{"compound": "geikielite (magnesium metatitanate)", "space_group": "R-3", "system": "structure relaxed at the r²SCAN level", "method": "r2SCANh", "calculated E_gap [eV]": 5.0, "measured": "band gap = 3.7 eV (geikielite)"}
{"compound": "beta-PbO2", "space_group": "P42/mnm", "method": "HSEsol", "calculated E_gap [eV]": 0.3, "measured": "optical gap = 1.7 eV (β)"}
{"compound": "Tl2Ba2CaCu2O8", "space_group": "I4/mmm", "method": "PBE0", "calculated E_gap [eV]": 2.0}
{"compound": "Ba3Tb2P4S16", "space_group": "Pbcn", "system": "on the r2SCAN structure", "method": "B3LYP", "remark": "4f levels left out", "calculated E_gap [eV]": 3.8}
{"compound": "zirconium trisulphide", "space_group": "P21/m", "method": "PBE+D3", "calculated E_gap [eV]": 1.0, "measured": "optical gap = 2.17 eV (monoclinic, single crystal, optical transmission)"}
{"compound": "CsCdInTe3", "space_group": "C2/c", "system": "r2SCAN+rVV10 optimized structure", "method": "G₀W₀@r2SCAN", "calculated E_gap [eV]": 2.6, "measured": "band gap = 1.78 eV (monoclinic)"}
{"compound": "jadarite (NaLiHSiB3O8)", "method": "HSE", "calculated E_gap [eV]": 7.1}
{"compound": "K2Si2O5", "space_group": "Cc", "method": "HSEsol", "calculated E_gap [eV]": 6.2}
{"compound": "orthorhombic bismuth trisulfide", "method": "revPBE", "remark": "it relaxed far from the starting structure", "calculated E_gap [eV]": 1.4, "measured": "band gap = 1.3 eV (298 K)"}
{"compound": "CsCl-type caesium iodide", "space_group": "Pm-3m", "system": "r2SCAN+rVV10 optimized structure", "method": "HSE", "calculated E_gap [eV]": 5.0, "measured": "band gap = 6.4 eV (B2 (CsCl type), at zero pressure)"}
{"compound": "tetragonal magnesium difluoride", "system": "structure relaxed at the r²SCAN level", "method": "PBEsol-1/2", "calculated E_gap [eV]": 10.8, "measured": "band gap = 12.4 eV (reflectance)"}
{"compound": "Pd3P2S8", "space_group": "P-3m1", "system": "on the r2SCAN+rVV10 structure", "method": "DD-r2SCANH with spin-orbit coupling", "calculated E_gap [eV]": 2.7, "measured": "band gap = 2.12 eV"}
{"compound": "rock-salt manganese monoxide", "system": "cell and ions relaxed in r2SCAN+U", "method": "LC-ωPBE", "calculated E_gap [eV]": 8.2, "measured": "band gap = 3.9 eV"}
{"compound": "InSb2S4Cl", "space_group": "C2/m", "system": "r2SCAN+rVV10 optimized structure", "method": "G₀W₀@PBE", "calculated E_gap [eV]": 2.2, "measured": "band gap = 1.8 eV (UV-vis diffuse reflectance)"}
{"compound": "magnesium aluminum oxide spinel", "method": "GGA-PBE", "calculated E_gap [eV]": 5.1}
{"compound": "wurtzite cadmium(II) selenide", "space_group": "P63mc", "system": "r2SCAN+rVV10 optimized structure", "method": "DD-RSH-CAM with spin-orbit coupling", "calculated E_gap [eV]": 2.0, "measured": "band gap = 1.74 eV (α, 298 K)"}
{"compound": "RuSe2", "space_group": "Pa-3", "system": "on the r2SCAN structure", "method": "DD-RSH-CAM with spin-orbit coupling", "calculated E_gap [eV]": 1.2, "measured": "optical gap = 1.0 eV (pyrite, polycrystal)"}
{"compound": "skutterudite iridium triantimonide", "system": "structure relaxed at the r²SCAN level", "method": "DD-RSH-CAM", "remark": "without spin–orbit coupling, which may invert its bands", "calculated E_gap [eV]": 0.5}
{"compound": "KAsSe2", "space_group": "Cc", "method": "r2SCANh", "calculated E_gap [eV]": 2.4}
{"compound": "ScSI", "space_group": "Pmmn", "method": "HSEsol", "calculated E_gap [eV]": 2.6}
{"compound": "Rb2CuVS4", "space_group": "Fddd", "system": "r2SCAN+rVV10 optimized structure", "method": "G₀W₀@r2SCAN", "calculated E_gap [eV]": 2.5}
{"compound": "beta-gallium monosulfide", "space_group": "P63/mmc", "system": "r2SCAN+rVV10 optimized structure", "method": "HSE", "calculated E_gap [eV]": 2.4, "measured": "band gap = 2.59 eV (beta polytype, hexagonal, 77 K)"}
{"compound": "Cs2Hg3S4", "space_group": "Ibam", "system": "r2SCAN+rVV10 optimized structure", "method": "an optimally tuned hybrid with spin-orbit coupling", "calculated E_gap [eV]": 3.4, "measured": "band gap = 2.81 eV (direct)"}
{"compound": "Na3VB6O13", "space_group": "P212121", "method": "HSEsol", "calculated E_gap [eV]": 5.4}